First-principles data

PBEsol+D3(BJ) gives the neutral Vac_Li defect (11-fold site) in Li3Bi (P63/mmc, no. 194) (in the lithium-rich limit, using a cell of 24 atoms) an E_f of 1.54 eV.
PET-OMat-S (machine-learned potential) gives TaNbN2 (Pmm2, no. 25) a formation enthalpy of -1.17 eV per atom.
rSCAN gives In2Ga4As3P3 (Cm, no. 8) an electron effective mass of 0.08 m_0.
DFT-PBEsol predicts that Ta4C3N (Fmm2, no. 42) has a mean nearest-neighbour (NN) distance of nitrogen for a coordination number of 6 of 2.250 Å.
MACE-MPA-0 (machine-learned potential) predicts that the neutral Vac_Ti defect in TiO2 (P3121, no. 152) (in the oxygen-rich limit, using a cell of 27 atoms) has an E_f of 4.06 eV.
DFT-r2SCAN predicts that the SrCa5 (100) surface (C2/m, no. 12) (6.5-Å-thick slab) (remark: doubtful: it includes the strain energy of another functional's geometry) has a surface energy of 0.47 J/m².
Experiment gives Rb2SnCl6 (Fm-3m) a formation enthalpy of -1529 kJ/mol (powder, 298 K, solution calorimetry). r²SCAN+D3(BJ)-ATM gives vacancy-ordered double perovskite Rb2SnCl6 a formation enthalpy of -1.82 eV per atom.
DFT-PBEsol gives a (0001) film of AuAg3 (t ≈ 7 Å, outermost Ag atoms replaced with Cu) a computed electronic band gap of 0.00 eV.
DFT-PBE gives the RbC8 (10-10) surface (P6/mmm, no. 191) (4.3-Å-thick slab) an electron work function of 4.25 eV.
As measured, undoped Cd0.5Ca0.5O (alloy, Fm-3m) has an optical gap of 2.83 eV. DFT (LDA) predicts that a neutral Li interstitial in CdCaO2 (P-4m2) (32-atom cell) has a computed largest gap near EF of 1.282 eV and a computed energy gap between occupied and unoccupied states of 0.000 eV.
DFT-PBE gives the (100) surface of BaZnAsF (P4/nmm) (4.2 Å film) an E_vac − E_VBM of 3.98 eV.
DFT-r2SCAN predicts that the Nb_Ta defect (site 1 of 2) in LaYTa2O8 (P2, no. 3) (1 of 4 replaced) (remark: doubtful: it includes the strain energy of another functional's geometry) has an energy of substitution of 1.18 eV.
DFT-PBEsol predicts that the F_N defect in Ti2NBr (P-6m2, no. 187) (-1% biaxial strain in the (0001) plane (indexed on the ordered cell), 1 in 9) has a length of lattice vector a of 3.035 Å, a unit cell dimension c of 6.531 Å, a ⟨dNN⟩ (dopant site, 6-fold coordination) of 2.316 Å and a change in average atomic volume of 0.620 %.
DFT-PBEsol gives a neutral Tm vacancy in RbTmS2 (R-3m) (28-atom cell, from the pure elements) an E_f of 8.36 eV.
DFT-PBE gives the (10-10) surface of AlIn5N6 (P31m) (10.5 Å film) an E_vac − E_VBM of 5.33 eV.
DFT-PBEsol gives the Al_Sn defect (next to 3 Ge and 1 Sn) in Sn5Ge3Si2 (R3m, no. 160) (Al doping level: 20%) (remark: doubtful) a density of states within about 0.4 eV of the Fermi energy of 0.228 states/eV per atom.
DFT-PBE gives the fluorite-type PtSn2 (111) surface (7.6-Å-thick slab) a mean NN distance of 2.805 Å, a z_max − z_min of the slab's atomic positions of 5.663 Å and a closest atom–atom distance of 2.766 Å.
DFT-PBEsol predicts that the Cr_Rh defect in MgRh2O4 (I41/amd, no. 141) (1 of 8 replaced) has a net spin magnetic moment per cell of 3 μ_B and a largest on-site spin moment of 2.764 μ_B.
DFT (LDA) gives a (11-20) film of HgIn (t ≈ 7 Å, outermost Hg atoms replaced with Ag) an electron work function of 4.40 eV.
DFT-r2SCAN gives the neutral Vac_O defect (site 5 of 8) in HfZrTi2O8 (Pmm2, no. 25) (supercell of 24 atoms) (remark: doubtful: the moment doesn't fit the electron count, so bands are partly filled on this k-mesh) a net spin magnetic moment per cell of 0.684 μ_B and a largest on-site spin moment of 0.053 μ_B.
PBE+D4 predicts that In3GaSe3S (Cm, no. 8) (remark: doubtful: it includes the strain energy of another functional's geometry) has a formation enthalpy of -0.51 eV per atom.
DFT-PBE gives the TaRuN (100) surface (P4/nmm, no. 129) (4.5-Å-thick slab) a surface energy of 2.68 J/m².
DFT-PBE gives HfSn3S8 (R-3m, no. 166) a length of lattice vector a of 7.469 Å and a unit cell dimension c of 18.12 Å.
PBE+D3(BJ) gives the F_S defect in NbWS2Se2 (P-6m2, no. 187) (1 of 8 replaced) an energy of substitution of -1.89 eV.
LAK predicts that PdCoOS (R3m, no. 160) has a density of states within about 0.4 eV of the Fermi energy of 0.245 states/eV per atom.
DFT-PBEsol predicts that the (10-10) surface of LuTe (P63/mmc) (10.4 Å film) has an electron work function of 3.51 eV.
DFT-PBEsol gives Mo substituting for Nb in KNaTaNbO6 (F-43m) (1 in 4) (remark: doubtful) a net spin magnetic moment per cell of 0.051 μ_B and a largest on-site spin moment of 0.035 μ_B.
DFT (LDA) predicts that a sheet of alpha-TiCl3 (1 monolayer) has an electron work function of 5.27 eV.
DFT-PBEsol predicts that the Ni_Cu defect in Co5Cu (P-62m, no. 189) (Ni doping level: 16.7%) has a density of states within about 0.4 eV of the Fermi energy of 0.887 states/eV per atom, a spin polarization near the Fermi level of -58.65 %, a net spin magnetic moment per cell of 48.45 μ_B and a largest on-site spin moment of 1.601 μ_B.
DFT-r2SCAN gives the MnSeO3 (100) surface (Pnma, no. 62) (9.0-Å-thick slab) (remark: not the ground state) a largest on-site spin moment of 4.577 μ_B.
DFT-PBE gives Ga substituting for Si (next to 4 Ir and 6 Si) in CoIr2Si6 (P-3m1) (1 in 24) a length of lattice vector a of 3.888 Å, a unit cell dimension c of 10.12 Å, a ⟨dNN⟩ (dopant site, 10-fold coordination) of 2.741 Å and a change in average atomic volume of 0.098 %.
DFT-PBE gives the (11-20) surface of Ga5Sb4Bi (R3m) (6.6 Å film) a mean NN distance of 2.697 Å, a z_max − z_min of the slab's atomic positions of 5.131 Å and a closest atom–atom distance of 2.671 Å.